Simulation summary

[DFT (LDA)] Ca2MgNSb (P4/mmm): bulk modulus = 74 GPa
[DFT-HSE06] FePtSi2 (P4/mmm): bulk modulus = 179 GPa
[DFT-PBEsol] Hf2WAg (P4/mmm): bulk modulus = 146 GPa
[DFT-PBEsol] Zr4CN3 (Pmmm): bulk modulus = 261 GPa
[DFT-PBEsol] ordered Cs1.5Rb0.5N3I (P4): bulk modulus = 15 GPa
[MACE-MPA-0 (machine-learned potential)] TaFe4Pd (F-43m): bulk modulus = 207 GPa
[PET-MAD-S 1.6+D3(BJ) (machine-learned potential)] AsIn2PSe8 (P1): bulk modulus = 17 GPa
[DFT-PBEsol] HfSi2W (P21/m): bulk modulus = 193 GPa
[PET-MAD-S 1.6 (machine-learned potential)] AlCaCl6In (P312): bulk modulus = 20 GPa
[SevenNet-l3i5 (machine-learned potential)] Cr3Ru (Immm): bulk modulus = 203 GPa
[PET-OMAD-S (machine-learned potential)] BKS4Si (I-4): bulk modulus = 43 GPa
[PET-MAD-S 1.6 (machine-learned potential)] AgTaWMo (Pmmm): bulk modulus = 217 GPa
[DFT-PBEsol] BeMn3Te4 (Cm): bulk modulus = 42 GPa
[DFT-PBEsol] ordered Mg0.5Hg1.5IrCu3 (R3m): bulk modulus = 149 GPa
[DFT-PBEsol] Ba2O5Y2 (C2/m): bulk modulus = 108 GPa
[PET-OMat-S (machine-learned potential)] As2PtTi6 (P-62m): bulk modulus = 137 GPa
[DFT-r2SCAN] ordered Na0.5Li0.5SnBr3 (R3): bulk modulus = 9 GPa
[PET-OMat-S (machine-learned potential)] AgCuHgS4Sn (I-4): bulk modulus = 56 GPa
[SevenNet-0 (machine-learned potential)] BiCu2In (Pmmn): bulk modulus = 70 GPa
[DFT-PBEsol] ordered YSc0.5Ga0.5N2 (Pmmm): bulk modulus = 179 GPa
[MACE-MPA-0 (machine-learned potential)] Al5As5InSb (Cm): bulk modulus = 52 GPa
[DFT-PBEsol] ZrAuGa2 (P4/mmm): bulk modulus = 130 GPa
[MACE-MPA-0 (machine-learned potential)] Ba2Zn3 (R-3m): bulk modulus = 18 GPa
[rigid-ion Morse (force field)] GeMgO3 (C2/m): bulk modulus = 124 GPa [experimental value: GeMgO3 (ilmenite, R-3): bulk modulus 195 GPa]